Calculated properties

According to r2SCAN, a substitutional Zr impurity at the Sc site (ZrSc) in ScIrCoGa (F-43m) (sublattice concentration 1/8) (remark: doubtful) has a DOS spin polarization near EF of 10.86 % and a total magnetization of the cell of 2.885 μB.
At the r²SCAN+D3(BJ) level, a substitutional Sb impurity at the S site (SbS) (site 5 of 6) in anorpiment (As2S3) (P-1) (sublattice concentration 1/24) shows a total magnetization of the cell of 1 μB and a maximum site-projected spin moment of 0.384 μB.
According to LDA, a substitutional Bi impurity at the Sb site (BiSb) in TiNiSb (F-43m) (sublattice concentration 1/8) has a mean density of states in a window of roughly ±0.4 eV centred on EF of 1.328 states/eV per atom.
At the r2SCAN level, the (11-20) surface of CdS (R3m) (4.1 Å film) shows an electron affinity (EA) of 3.67 eV. In the lab, CdS (P63mc) shows an electron affinity of 4.5 eV (approximate value).
At the LDA level, a substitutional Br impurity at the S site (BrS) in orthorhombic SiS2 (sublattice concentration 1/32) (remark: doubtful: it relaxed to a cell whose proportions differ from the given one's by over 8%) shows a total magnetization of the cell of 0.823 μB and a maximum site-projected spin moment of 0.197 μB.
According to optB86b-vdW, W2TiMoS8 (P3m1) has a mean density of states in a window of roughly ±0.4 eV centred on EF of 0.150 states/eV per atom.
At the SCAN0 level, Ge substituting for O (site 8 of 8) in BiTaO4 (P-1) (1 in 16) shows a calculated largest energy gap near the Fermi level of 2.737 eV and a calculated gap between the highest occupied and lowest unoccupied levels of 2.737 eV. In the lab, undoped BiTaO4 (P-1) shows a band gap of 3.06 eV (powder, UV-vis diffuse reflectance).
According to vdW-DF3-opt2, Zr3In(0001) surface (P6_3/mmc) (10.3 Å slab) has a work function φ of 4.24 eV.
According to LDA, Sr substituting for Zr in orthorhombic CaZrO3 (Pnma) (1 in 8) has a total magnetization of the cell of 2 μB and a maximum site-projected spin moment of 0.484 μB.
At the r2SCAN level, a substitutional Ni impurity at the Fe site (Ni_Fe) in VFeF6 (R-3) (sublattice concentration 1/4) shows a total magnetization of the cell of 10 μB and a maximum site-projected spin moment of 4.095 μB.
According to PET-OMat-S (machine-learned potential), a substitutional Ga impurity at the Cd site (GaCd) (site 1 of 7) in ordered Cd0.875Hg0.125Se0.875Te0.125 (P3m1) (sublattice concentration 1/21) has a substitution energy of 0.46 eV.
At the MACE-MPA-0 (machine-learned potential) level, HfTiVTa2C5 (Pm) shows a VRH shear modulus G of 203.1 GPa, a VRH-averaged elastic modulus E of 498.1 GPa, a max. Γ phonon freq. (computed cell) of 734.7 cm⁻¹, a mixing enthalpy with respect to R3m Ti2VTa2C5 and R3m Hf2VTa2C5 of 12.26 meV per atom, a Poisson's ratio from the Hill-averaged bulk and shear moduli of 0.226 and a polycrystalline longitudinal sound velocity of 7.320 km s⁻¹.
At the PBEsol level, a neutral Y-site vacancy (VY) (11-fold site) in Y6RuSb2 (P-62m) (27-site supercell, all Δμ = 0 relative to the elemental phases) shows a formation enthalpy of 2.01 eV.
According to vdW-DF2, a substitutional Sc impurity at the Ag site (ScAg) in tetragonal AgInSe2 (sublattice concentration 1/10) (remark: doubtful) has a total magnetization of the cell of 0.293 μB and a maximum site-projected spin moment of 0.092 μB.
According to SOGGA, Ti3FeN (Cmcm) has a mean density of states in a window of roughly ±0.4 eV centred on EF of 0.771 states/eV per atom.
At the r²SCAN+D3(BJ) level, TaW3Se8 (Imm2) shows an a of 3.337 Å, a b-axis lattice constant of 25.92 Å and a lattice constant c of 5.782 Å.